Calculated properties

HSE12s predicts that WV₂Ti (Immm, orthorhombic) (-3% biaxial strain in the (100) plane) has a calculated bandgap of 0.00 eV.
GGA-PBEsol predicts that Ta₂CaKO₆ (Fm3̄m, cubic) (on the lattice of KBaTa2O6) has a calculated bandgap of 0.00 eV.
revPBE0 predicts that ZnInAlTe4 (I-4) has a calculated bandgap of 2.57 eV.
PBEsol+DMFT predicts that manganese distannide (I4/mcm, tetragonal) (+2.4% biaxial strain in the (110) plane, other dimensions held) has a calculated bandgap of 0.00 eV.
r²SCANh predicts that titanium dioxide (P6₃/mmc, hexagonal) (at 2 GPa) has a calculated bandgap of 4.74 eV. In the lab, TiO2 (anatase, I41/amd) at ambient pressure shows a band gap of 3.23 eV.
PBEsol0 predicts that ZnHg₂Cd₃Te₆ (Cm, monoclinic) has a calculated bandgap of 1.37 eV.
HSE06 gives Re₄Ta₃Si (Pmmm, orthorhombic) (on the lattice of V3Re4Si) a calculated bandgap of 0.00 eV.
GGA-PBEsol predicts that NiLaCd₂ (Cmcm, orthorhombic) (+1.5% uniaxial strain along [010], other dimensions held) has a calculated bandgap of 0.00 eV.
MS2 gives In2O3 (C2/m) (at 5 GPa) a calculated bandgap of 0.93 eV. Experiment gives In2O3 (bixbyite, Ia-3) at ambient pressure a band gap of 2.9 eV (direct).
HISS gives TaNbPt4 (P-3m1) a calculated bandgap of 0.00 eV.
rev-vdW-DF2 predicts that ReMoTe₄ (Pmmn, orthorhombic) has a calculated bandgap of 0.00 eV.
r²SCAN+rVV10 gives Li4H16As3PC4O12 (P1) a calculated bandgap of 5.29 eV.
DD-RSH-CAM predicts that Al₃InPAs₃ (Pmm2, orthorhombic) has a calculated bandgap of 1.95 eV.
r²SCAN predicts that Co₂MnSi (Fm3̄m, cubic) (on the lattice of MnRh2Si) has a calculated bandgap of 0.00 eV. Experiment gives unstrained Co2MnSi (full-Heusler, Fm-3m) a band gap of 0 eV (metallic, no gap).
r²SCAN gives MoNbN₂ (P3̄m1, trigonal) a calculated bandgap of 0.00 eV.
WC predicts that D022 vanadium trialuminide (I4/mmm, tetragonal) (+2% biaxial strain in the (110) plane) has a calculated bandgap of 0.00 eV.
HSE06 predicts that CdIn4Sb4Se (R3m) has a calculated bandgap of 0.31 eV.
HSE12s gives Li8SF6 (R-3) a calculated bandgap of 6.51 eV.
HSE06+D3 predicts that C₆H₈N₂O₂ (P2₁/c, monoclinic) (at 2 GPa) has a calculated bandgap of 3.10 eV.
HSE06 gives Ru4Co5 (I4/mmm) a calculated bandgap of 0.00 eV.
v2-sregTM predicts that NaRhSe2 (R-3m) has a calculated bandgap of 0.79 eV.
GGA-PBEsol gives YLuCu2Te4 (P2/m) a calculated bandgap of 0.00 eV.
rev-vdW-DF2 gives Cu₂B₂S₂TeSe (C2, monoclinic) a calculated bandgap of 1.20 eV.
HSE06 gives SnIn (P6̄m2, hexagonal) a calculated bandgap of 0.00 eV. Experiment gives SnIn (phase not stated) a band gap of 0 eV (a metal, no gap).
HISS gives Sn₄Ca₂Se₃S₃ (P2/m, monoclinic) a calculated bandgap of 0.92 eV.
HISS predicts that GaCuPd₂ (P4/mmm, tetragonal) (+0.8% biaxial strain in the (001) plane) has a calculated bandgap of 0.00 eV.
HSE12s predicts that Ga₂Ir₂Mg (P4/mbm, tetragonal) has a calculated bandgap of 0.00 eV.
HSE06 predicts that epsilon-indium sulfide has a calculated bandgap of 1.41 eV. Experimentally, In2S3 (β, I41/amd) has a band gap of 2.1 eV (indirect).
HSE06 predicts that tin monoxide (Pca2₁, orthorhombic) (-1.5% uniaxial strain along [100]) has a calculated bandgap of 2.26 eV. When unstrained SnO (P4/nmm) is measured, the band gap is 0.7 eV.
GGA-PBEsol predicts that SnCuNi₂ (Amm2, orthorhombic) has a calculated bandgap of 0.00 eV.
HSE06 gives Al₅InPSb₅ (P3m1, trigonal) (on the lattice of InGa5PSb5) a calculated bandgap of 0.41 eV.
vdW-DF3-opt2 gives Al6Si5 (R-3c) (at 20 GPa) a calculated bandgap of 0.27 eV.